When the Co-Pd-Pt-Ni compound Co₂PdPtNi₂ (space group P3m1) ([0001] axis strained uniaxially by +0.8%) is calculated with GGA-PBEsol, the volume is 12.2 Å³ per atom.
We ran CHGNet 0.3.0 (machine-learned potential) on NiPO₃ (space group R3m) (remark: doubtful: it relaxed to a cell whose proportions differ from the given one's by over 8%) and found that its volume is 15.8 Å³ per atom.
We ran r²SCAN on the lithium tantalum oxide Li₃TaO₄ (space group Pmn2₁) ([001] axis strained uniaxially by +0.5%) and found that its volume is 11.2 Å³ per atom. Measurements on unstrained Li3TaO4 (C2/c) find a volume of 9.39 Å³/atom (diffraction).
When Nowotny–Juza LiZnP is calculated with PET-OMat-S (machine-learned potential), the volume is 15.8 Å³ per atom. In the lab, it shows a volume of 16.08 Å³/atom (diffraction).
When CdMgO2 (space group R-3m) is calculated with PBE+D3(BJ), the volume is 11.3 Å³ per atom.
When the indium aluminum nitride InAlN₂ (space group P3m1) is calculated with PET-MAD-S 1.6 (machine-learned potential), the volume is 12.9 Å³ per atom.
We ran GGA-PBE on the scandium aluminum nitride ScAlN₂ (space group Cm) ([001] axis strained uniaxially by -3%) and found that its volume is 12.2 Å³ per atom.
We ran rev-vdW-DF2 on WSeTe (space group P6̄m2) (ε_biax = +1% in the (0001) plane) and found that its volume is 23.3 Å³ per atom.
We ran SevenNet-l3i5 (machine-learned potential) on SnSiO₄ (space group Cmmm) and found that its volume is 10.1 Å³ per atom.
We ran PET-MAD-S 1.6 (machine-learned potential) on the tantalum lead sulfide TaPbS₂ (space group P6₃/mmc) and found that its volume is 22.1 Å³ per atom.
We ran PET-OMat-S (machine-learned potential) on the hafnium niobium carbide HfNbC₂ (space group C2/c) and found that its volume is 11.9 Å³ per atom.
We ran rev-vdW-DF2 on YGe₂InTe₅ (space group P3m1) (ε_biax = -1% in the (0001) plane) and found that its volume is 29.7 Å³ per atom.
We ran GGA-PBE on the gold indium selenide AuInSe₂ (space group P3m1) and found that its volume is 29.7 Å³ per atom.
When In2Ga2P3As (space group Pmm2) is calculated with PET-OMAD-S (machine-learned potential), the volume is 23.3 Å³ per atom.
When the hafnium titanium vanadium oxide Hf₂TiVO₈ (space group P2) ([010] axis strained uniaxially by -2.4%) is calculated with MACE-MPA-0 (machine-learned potential), the volume is 12.9 Å³ per atom.
When PtNiGeSi (space group P2₁/m) ([100] axis strained uniaxially by +3%) is calculated with GGA-PBE, the volume is 14.8 Å³ per atom.
When the cadmium tin oxide CdSnO₂ (space group I4mm) is calculated with PBEsol+D3(BJ), the volume is 17.4 Å³ per atom.
When gray tin (Sn) is calculated with WC, the volume is 34.7 Å³ per atom. In experiments on it, the volume is 34.19 Å³/atom (diffraction).
When Rh6B2Sn5 (space group P-62m) (-0.8% uniaxial strain along [11-20]) is calculated with SevenNet-l3i5 (machine-learned potential), the volume is 16.7 Å³ per atom. Experimentally, unstrained Rh6B2Sn5 (P-62m) has a volume of 15.92 Å³/atom (diffraction).
When t-Te (ε_biax = -0.75% in the (101̄0) plane) is calculated with GGA-PBEsol, the volume is 32.9 Å³ per atom. As measured, unstrained Te (P3121) has a volume of 34.00 Å³/atom (diffraction).
We ran GGA-PBEsol on inverse perovskite LiBaH₃ and found that its volume is 12.2 Å³ per atom.
When the lithium barium gallium phosphide LiBaGaP₂ (space group I4̄m2) is calculated with GGA-PBEsol, the volume is 20.5 Å³ per atom.
When the hafnium zirconium nitride HfZrN₂ (space group P6̄m2) (ε_biax = +3% in the (112̄0) plane) is calculated with GGA-PBE, the volume is 12.4 Å³ per atom.
We ran DFT-LDA on the magnesium zinc selenide MgZn₅Se₆ (space group P3m1) (ε_biax = -0.8% in the (101̄0) plane) and found that its volume is 22.1 Å³ per atom.
We ran DFT-LDA on CuPt-ordered GaAlAs2 (space group R3m) (at 1.5 GPa) and found that its volume is 21.8 Å³ per atom.
We ran GGA-PBE on Y2CoGa8 (space group P4/mmm) and found that its volume is 18.3 Å³ per atom.
We ran rev-vdW-DF2 on Pb4C3Ge (space group P3m1) and found that its volume is 22.0 Å³ per atom.
We ran GGA-PBEsol on alpha-CsPbBr₃ and found that its volume is 40.7 Å³ per atom. When it is measured, the volume is 40.45 Å³/atom (diffraction).
We ran MACE-MPA-0 (machine-learned potential) on the tantalum oxide Ta₂O₅ (space group Cmmm) (input structure: Cmmm, No. 65) and found that its volume is 14.2 Å³ per atom. In experiments on Ta2O5 (Pmmm), the volume is 12.73 Å³/atom (diffraction).
When IrMoO5 (space group Amm2) (+1.6% biaxial strain in the (001) plane) is calculated with GGA-PBE, the volume is 13.6 Å³ per atom.
We ran MACE-MPA-0+D3(BJ) (machine-learned potential) on Sn₅S₈Se₂ (space group P3m1) and found that its volume is 23.0 Å³ per atom.
We ran GGA-PBE on Cu7Co (space group Pmmm) and found that its volume is 11.8 Å³ per atom.